First-principles data

We ran PET-OMat-S (machine-learned potential) on TiPdSi2 in Pmn21 and found that its shear modulus (Hill average) is 49.77 GPa, its Young's modulus (Hill average) is 134.2 GPa, its Poisson's ratio (Hill average) is 0.348, its longitudinal speed of sound in a polycrystal is 5.956 km/s, its transverse speed of sound in a polycrystal is 2.878 km/s and its elastic Debye temperature is 394.6 K.
We ran r2SCAN meta-GGA on ordered Cd0.4Zn0.6S0.2Se0.8 in R3m and found that its mean electron effective mass is 0.12 electron masses.
We ran DFT (PBEsol) on ScPt6Cu in P4/mmm (remark: without LO-TO splitting) and found that its highest zone-center phonon frequency is 253 cm⁻¹.
We ran PET-OMat-S (machine-learned potential) on YRhBC in P4/nmm and found that its lowest optical phonon at the zone centre (negative if imaginary) is 93.49 cm⁻¹.
We ran PET-OMat-S (machine-learned potential) on ordered Hf0.25Zr0.5Ti0.25O2 in P-42m (+1% biaxial strain parallel to (100)) and found that its energy relative to the unstrained cell is 2.703 meV/atom and its mean in-plane stress, positive in tension is 3.847 GPa.
When Ca2CdBi2 in Cmc21 is calculated with DFT (PBEsol), the lowest optical phonon at the zone centre (negative if imaginary) is 35.29 cm⁻¹.
We ran HSE06 hybrid DFT on Ta2Nb3C2N3 in P-6m2 and found that its calculated band gap is 0.00 eV.
When NaLa2InTe4 in P2/m is calculated with MACE-MPA-0 (machine-learned potential), the lowest optical phonon at the zone centre (negative if imaginary) is 36.07 cm⁻¹.
When ordered Sr0.5Ca1.5SnO4 in Pm is calculated with PBEsol+D3(BJ), the calculated band gap is 2.83 eV.
We ran PET-MAD-S 1.6 (machine-learned potential) on Zn2Si in Fm-3m (+2% biaxial strain parallel to (001)) and found that its volume is 17.2 Å³ per atom.
We ran DFT-LDA on Sn3Se4Te2 in C2/m and found that its density of states within about 0.4 eV of the Fermi level is 0.420 states/eV per atom.
We ran PET-OMat-S (machine-learned potential) on AgNiIn3 in P3m1 and found that its bulk modulus is 68 GPa.
We ran HSE06 hybrid DFT on TiO3 in P6322 (lattice fixed to that of IrO3) and found that its net magnetic moment is 0.50 μB per atom.
When scheelite-type BaWO4 in I41/a is calculated with B3LYP, the calculated band gap is 6.65 eV.
We ran MGGAC on SrSnS3 in R-3c and found that its hole mass (harmonic mean over directions) is 0.723 m_e.
When TlTeS in P1 is calculated with DFT (PBEsol), the lowest optical phonon at the zone centre (negative if imaginary) is 29.28 cm⁻¹.
We ran HSE06 hybrid DFT on ordered Cs1.5Rb0.5PdTe2 in C2 and found that its calculated band gap is 1.27 eV.
When ordered BCl1.5I1.5 in P-6 (P = 1 GPa) is calculated with DD-PBE0, the calculated band gap is 4.74 eV.
When ordered Ca0.5Sr0.5SbAs in Pm is calculated with r2SCAN meta-GGA, the density of states within about 0.2 eV of the Fermi level is 0.248 states/eV per atom.
Measurements on unstrained CuAl (C2/m) find a band gap of 0 eV (metallic, no gap). When CuAl in P42/mmc (lattice fixed to that of AgAl) is calculated with HSE06 hybrid DFT, the calculated band gap is 0.00 eV.
When Na2CaGeCl6 in R3 (P = 0.5 GPa) is calculated with HSEsol, the calculated smallest direct gap is 4.995 eV.
In the lab, unstrained GeO2 (P42/mnm) shows a volume of 9.23 Å³/atom (diffraction). When rutile GeO2 in P42/mnm (+1% uniaxial strain along [110]) is calculated with PET-OMat-S (machine-learned potential), the volume is 9.8 Å³ per atom.
When unstrained BAs (zinc blende, F-43m) is measured, the smallest direct gap is 4.12 eV (300 K, spectroscopic ellipsometry). When cubic BAs (-1% biaxial strain parallel to (110)) is calculated with WC, the calculated smallest direct gap is 3.149 eV.
When Sc2TlO4F in C2/m is calculated with DFT (PBEsol), the hole mass (harmonic mean over directions) is 1.446 m_e, the shear modulus (Hill average) is 45.47 GPa, the Young's modulus (Hill average) is 124.0 GPa, the Poisson's ratio (Hill average) is 0.363 and the longitudinal speed of sound in a polycrystal is 5.534 km/s.